[PBEsol+SOC] rock-salt GeTe: formation energy from the elements = -0.09 eV atom⁻¹; vs lab value: GeTe (R3m): formation enthalpy -49.5 kJ/mol (powder, 298 K)
[optB88-vdW] Pt4ZnGe2 in P4/mmm (remark: doubtful: it includes the strain energy of another functional's geometry): formation energy from the elements = -0.21 eV atom⁻¹
[rMS-RPBEl] Mo2WB6 in R-3m: formation energy from the elements = -0.20 eV atom⁻¹
[PET-OMat-S (machine-learned potential)] MgYCu2 in P63/mmc: formation energy from the elements = -0.22 eV atom⁻¹
[RPA@r2SCAN] A15 V3Pt in Pm-3n: formation energy from the elements = -0.46 eV atom⁻¹
[r2SCAN+SOC] trigonal CaSn2S3 in P-3m1: formation energy from the elements = -1.06 eV atom⁻¹
[LDA] triclinic CsLiTeBr5Cl in P1: formation energy from the elements = -1.27 eV atom⁻¹
[r2SCAN+D4] tetragonal Cu2CdO4 in I4_1/amd: formation energy from the elements = -0.81 eV atom⁻¹